First-principles data

According to LDA, Al3GaP4 in P-43m, no. 215 has a computed Eg^dir of 1.540 eV.

According to revPBE, Li2BiNbO6 in R-3, no. 148 has a computed Eg^dir of 1.742 eV.

At the r²SCAN level, Pb2TiSnO6 in P4/mmm (at 5 GPa) shows a computed Eg^dir of 2.171 eV.

According to PBE+SOC, B1 aluminium nitride has a computed Eg^dir of 5.666 eV. When AlN (F-43m) is measured, the smallest direct gap is 5.93 eV (film, spectroscopic ellipsometry).

According to GW (G₀W₀@PBE), beta-carborundum (ε_[110] = -3%, uniaxial) has a computed Eg^dir of 5.276 eV. As measured, unstrained SiC (cubic, F-43m) has a smallest direct gap of 6.0 eV (300 K).

According to GGA-PBEsol, CdZnS2 in R3m, no. 160 has a computed Eg^dir of 1.264 eV.

According to r²SCAN, K2PbAs2 in Ibam, no. 72 has a computed Eg^dir of 0.798 eV.

At the GGA-PBEsol level, HfZrO4 in Pmmn shows a computed Eg^dir of 4.147 eV.

At the HSE06+D3(BJ) level, InAlS3 in P63/mmc, no. 194 shows a computed Eg^dir of 1.996 eV.

According to HSE06@PBE, a sheet of Ga4SeS3 (+0.8% uniaxial strain in its plane, at right angles to a shortest lattice vector) has a computed Eg^dir of 3.154 eV.

At the LDA level, HfSnSi2O8 in I-4m2, no. 119 (+1% biaxial strain parallel to (110)) shows a computed Eg^dir of 2.724 eV.

At the r²SCAN+D4 level, Cd3Se2Te in P3m1, no. 156 (applied [1-100]–[11-20] shear of +3.6%) shows a computed Eg^dir of 0.390 eV.

At the GGA-PBE level, InGaAl2Sb4 in Pm, no. 6 shows a computed Eg^dir of 0.281 eV.

According to r²SCAN, Hg3Al2S6 in R3, no. 146 has a computed Eg^dir of 1.501 eV.

According to GGA-PBE, zinc-blende cadmium monosulfide has a computed Eg^dir of 1.034 eV. In experiments on it, the band gap is 2.46 eV (zincblende, 298 K).

At the WC level, chalcopyrite zinc silicon diarsenide (-3% biaxial strain parallel to (001)) shows a computed Eg^dir of 1.216 eV. Experimentally, unstrained ZnSiAs2 (chalcopyrite, I-42d) has a smallest direct gap of 2.12 eV (300 K, A transition, pseudodirect material).

According to HSE06+D3(BJ), TiSiC2 in Cm, no. 8 (at 1.5 gigapascals) has a computed Eg^dir of 1.698 eV.

According to WC, SnSi7 in Pm, no. 6 ((001)-plane biaxial strain: -1.5%, cell clamped out of plane) (remark: doubtful: the gap is so narrow that the bands may be crossed or inverted) has a computed Eg^dir of 0.114 eV.

According to GGA-PBEsol, Na5Cl4Br in R-3m, no. 166 (+1.2% biaxial strain parallel to (0001)) has a computed Eg^dir of 4.182 eV.

At the GW (G₀W₀@PBE) level, GaAlPSb in Pmm2, no. 25 (remark: doubtful: the step to a band edge, which was taken from another method's bands, may not hold here) shows a computed Eg^dir of 1.023 eV.

According to HSE06@PBE, α-GeTe in R3m (+2.25% biaxial strain in the (0001) plane, other dimensions held) has a computed Eg^dir of 1.127 eV.

At the r²SCAN+rVV10 level, GeSi7C8 in R3m (-0.8% biaxial strain in the (0001) plane) shows a computed Eg^dir of 3.154 eV.

According to AM05, MgZnSi2N4 in Pc, no. 7 has a computed Eg^dir of 4.104 eV.

According to GFN1-xTB (tight binding), WMoS3Se in Cm, no. 8 (+1.5% biaxial strain parallel to (100)) has a computed Eg^dir of 1.129 eV.